Simulation summary

Task: estimate the LDA result for a neutral I vacancy in Rb4AuICl2 (P2/m) (32-atom cell, from the pure elements) (remark: doubtful: it includes the strain energy of another functional's geometry).
Answer: E_f 4.5 eV

Task: estimate the GGA-PBEsol result for InBi (I4/m).
Answer: V/N 29 Å³/atom
Measurements on InBi (P4/nmm) find a volume of 29.88 Å³/atom (diffraction).

Q: What does LDA give for Ru_Si in B20 NiSi (No. 198) (on 1 of 16 sublattice sites)?
A: The density of states within about 0.4 eV of the Fermi energy is 0.371 states/eV per atom.

Task: estimate the r²SCAN result for RaSb2O6 (No. 12).
Answer: a-axis lattice constant 5.338 Å, b lattice parameter 9.246 Å, lattice parameter c 5.991 Å, ρ 6.352 g/cm3, average nearest-neighbor distance 2.087 Å and avg. distance from Sb to its 6 NNs 1.999 Å

Q: What does HISS give for neutral Ti_Nb in Ti-Nb-Mo compound TiNbMo6 (No. 38) (simulation box of 32 atoms)?
A: The density of states within about 0.4 eV of the Fermi energy is 0.581 states/eV per atom.

Task: estimate the HSEsol result for the (10-10) surface of iron aluminum germanide (Fe3Al2Ge) (No. 194) (4.2 Å thin film).
Answer: net spin moment 1.3 μ_B/atom

Q: What does r2SCAN+D3(BJ) give for NaCNS(1 1 0) (No. 62) (9.6 Å thin film)?
A: The VBM depth below vacuum is 5.4 eV.

Task: estimate the TM result for InAlNSb(11-20) (No. 156) (5.8 Å thin film) (remark: doubtful: it includes the strain energy of another functional's geometry).
Answer: surface energy σ 0.5 J/m²

Q: What does GGA-PBEsol give for Sc8As3PSe4 (No. 166)?
A: The density of states within about 0.4 eV of the Fermi energy is 0.397 states/eV per atom, the highest phonon frequency at q = 0 for the cell used in the calculation is 331.6 cm-1 and the mixing enthalpy with respect to R-3m Sc2AsSe and R-3m Sc2PSe is 1.642 meV/atom.

Task: estimate the rVV10 result for the Fe-Co-Ni compound FeCoNi6 (No. 225).
Answer: net spin moment 1.0 μ_B/atom

Task: estimate the HSE06 result for the Sc-Zr-Ta-Co compound Sc4ZrTaCo6 (No. 139).
Answer: V/N 16 Å³/atom

Task: estimate the GGA-PBEsol result for B_C in Si3CGe2 (No. 20) (on 1 of 4 sublattice sites).
Answer: substitutional energy 0.0 eV

Task: estimate the r²SCAN result for MgCuP (P63/mmc).
Answer: density of states within about 0.4 eV of the Fermi energy 0.092 states/eV per atom

Q: What does r²SCAN give for neutral V_As in Ga3AlP2As2 (No. 42) (32-atom supercell, elemental reference states)?
A: The E_f is 3.8 eV.

Task: estimate the GGA-PBEsol result for a thin film exposing the (101) face of Mg-Zr-Au compound MgZr2Au3 (film thickness ca. 12 Å, Miller indices {301} in the underlying tetragonal lattice, Hg substitution at the outermost Au positions).
Answer: density of states within about 0.2 eV of the Fermi energy 0.823 states/eV per atom

Task: estimate the AM05 result for neutral V_Ni (site 1 of 2) in CuNi2GeO6 (No. 146) (40-atom supercell, elemental reference states) (remark: doubtful: it includes the strain energy of another functional's geometry).
Answer: E_f 2.4 eV